{"formula": "MgHg2ZnTe4", "sg": "P-4m2, #115", "xc": "hybrid DFT (HSE06)", "calculated smallest direct gap [eV]": 1.126, "shear modulus (Hill average) [GPa]": 16.43, "Young's modulus (Hill average) [GPa]": 43.49, "elastic constant C11 [GPa]": 67.99, "elastic constant C12 [GPa]": 21.69, "elastic constant C13 [GPa]": 34.19}
{"formula": "Li2AlGaSe2Te2", "sg": "P1, #1", "xc": "hybrid DFT (HSE06)", "calculated smallest direct gap [eV]": 1.501}
{"formula": "stannite Cu2CdGeSe4", "sg": "I-42m", "case": "-4.5% biaxial strain in the (100) plane", "xc": "r²SCAN0", "calculated smallest direct gap [eV]": 1.676, "experiment": "unstrained Cu2CdGeSe4 (α, stannite type, I-42m): band gap = 1.29 eV"}
{"formula": "NaBaTeF", "sg": "P4/nmm, #129", "xc": "DFT (r2SCAN)", "calculated smallest direct gap [eV]": 3.215}
{"formula": "AlAsSiS", "sg": "P3m1, #156", "case": "(0001) biaxial strain, ε = +1%", "xc": "RS-DDH", "calculated smallest direct gap [eV]": 2.591, "median energy of the optical transitions [eV]": 5.611}
{"formula": "KBaSb", "sg": "P-62m, #189", "xc": "hybrid DFT (HSE06)", "calculated smallest direct gap [eV]": 1.222, "hole mass (harmonic mean over directions) [m_e]": 0.319}
{"formula": "Li4UO5", "sg": "I4/m", "case": "+2.25% biaxial strain in the (001) plane, other dimensions held", "xc": "hybrid DFT (HSE06)", "calculated smallest direct gap [eV]": 4.239, "energy relative to the unstrained cell [meV/atom]": 4.535, "mean in-plane stress, positive in tension [GPa]": 2.804}
{"formula": "C17Fe5PtO16", "sg": "P-1, #2", "xc": "HISS", "calculated smallest direct gap [eV]": 2.796}
{"formula": "Na2AgTlF6", "sg": "R3, #146", "xc": "DD-RSH-CAM", "calculated smallest direct gap [eV]": 5.988}
{"formula": "β-caesium lead iodide", "xc": "DFT-PBEsol", "calculated smallest direct gap [eV]": 1.324}
{"formula": "Na5NpO6", "sg": "C2/m, #12", "case": "(100) biaxial strain, ε = +2.25%", "xc": "PBEsol+D3(BJ)+SOC", "calculated smallest direct gap [eV]": 1.077}
{"formula": "C6F6", "sg": "P21/c, #14", "xc": "SCAN+rVV10", "calculated smallest direct gap [eV]": 3.716}
{"formula": "rock-salt calcia", "case": "(110) biaxial strain, ε = -2.4%", "xc": "hybrid DFT (HSE06)", "calculated smallest direct gap [eV]": 5.601, "hole mass (harmonic mean over directions) [m_e]": 0.849, "mean in-plane stress, positive in tension [GPa]": -6.444, "experiment": "unstrained CaO (NaCl type, Fm-3m): smallest direct gap = 6.88 eV (single crystal, 2 K, direct gap at X point)"}
{"formula": "Be2AsN3", "sg": "Cmc21, #36", "case": "in the unit cell of Be2PN3", "xc": "DD-RSH-CAM", "calculated smallest direct gap [eV]": 6.310}
{"formula": "TCNE", "sg": "P21/c, #14", "case": "(010) biaxial strain, ε = +0.8%", "xc": "PBEsol+D3(BJ)", "calculated smallest direct gap [eV]": 2.115}
{"formula": "β-beryllia", "case": "uniaxial strain ∥ [100]: -3%", "xc": "hybrid DFT (HSE06)", "calculated smallest direct gap [eV]": 9.279, "energy relative to the unstrained cell [meV/atom]": 5.945, "uniaxial stress, positive in tension [GPa]": -8.539, "experiment": "unstrained BeO (wurtzite, P63mc): band gap = 10.6 eV"}
{"formula": "Sn2BiScSe2S3", "sg": "Cm, #8", "case": "(001) biaxial strain, ε = +3.6%", "xc": "hybrid DFT (HSE06)", "calculated smallest direct gap [eV]": 1.204}
{"formula": "CsNa2VO4", "sg": "I-42m, #121", "xc": "WC", "calculated smallest direct gap [eV]": 3.759}
{"formula": "PbAg2GeO4", "sg": "I222, #23", "case": "under 8 GPa", "xc": "SCAN", "calculated smallest direct gap [eV]": 1.413}
{"formula": "Pb2AlTaO6", "sg": "P4/mmm", "xc": "GW (G0W0 from HSE06)", "calculated smallest direct gap [eV]": 3.088, "median energy of the optical transitions [eV]": 7.990}
{"formula": "Sr2SeI2", "sg": "P-3m1, #164", "case": "in the unit cell of Sr2TeI2", "xc": "HSE06+D3(BJ)", "calculated smallest direct gap [eV]": 4.106, "median energy of the optical transitions [eV]": 7.546}
{"formula": "YAuTe2", "sg": "R-3m, #166", "xc": "HISS", "calculated smallest direct gap [eV]": 1.778}
{"formula": "BiAs7S12", "sg": "Pm", "case": "+1.6% biaxial strain in the (010) plane, other dimensions held", "xc": "HSE06+D3(BJ)", "calculated smallest direct gap [eV]": 1.700}
{"formula": "ScBiO4", "sg": "Cmmm, #65", "case": "under 6 GPa", "xc": "hybrid DFT (HSE06)", "calculated smallest direct gap [eV]": 2.145, "hole mass (harmonic mean over directions) [m_e]": 1.536}
{"formula": "SrHfP2O8", "sg": "P-3m1, #164", "xc": "DFT-PBEsol", "calculated smallest direct gap [eV]": 4.348}
{"formula": "Pb3P2Se6", "sg": "P-3", "xc": "SCAN0", "calculated smallest direct gap [eV]": 2.679}
{"formula": "MgZnSn2Sb4", "sg": "I-4", "xc": "hybrid DFT (HSE06)", "calculated smallest direct gap [eV]": 0.681}
{"formula": "ordered Cd0.25Hg0.75S", "sg": "P-43m, #215", "case": "(110) biaxial strain, ε = +1.5%", "xc": "hybrid DFT (HSE06)", "calculated smallest direct gap [eV]": 0.713}
{"formula": "NiAs-type magnesium telluride", "sg": "P63/mmc, #194", "case": "uniaxial ε_[11-20] = +2%, ε_⊥ = 0", "xc": "hybrid DFT (HSE06)", "calculated smallest direct gap [eV]": 2.517, "hole mass (harmonic mean over directions) [m_e]": 0.303, "energy relative to the unstrained cell [meV/atom]": 2.742, "uniaxial stress, positive in tension [GPa]": 1.553, "experiment": "unstrained MgTe (F-43m): band gap = 3.5 eV (quoted in the Experimental column of Table 1)"}
{"formula": "ThSeF2", "sg": "Pmmn, #59", "case": "in the unit cell of ThSF2", "xc": "SCAN", "calculated smallest direct gap [eV]": 2.644}
{"formula": "Zr3TiO8", "sg": "P-43m", "xc": "GW (G0W0 from PBEsol)", "calculated smallest direct gap [eV]": 5.397}
{"formula": "oxygen difluoride", "sg": "Pnma, #62", "case": "under 8 GPa", "xc": "DFT (r2SCAN)", "calculated smallest direct gap [eV]": 2.902}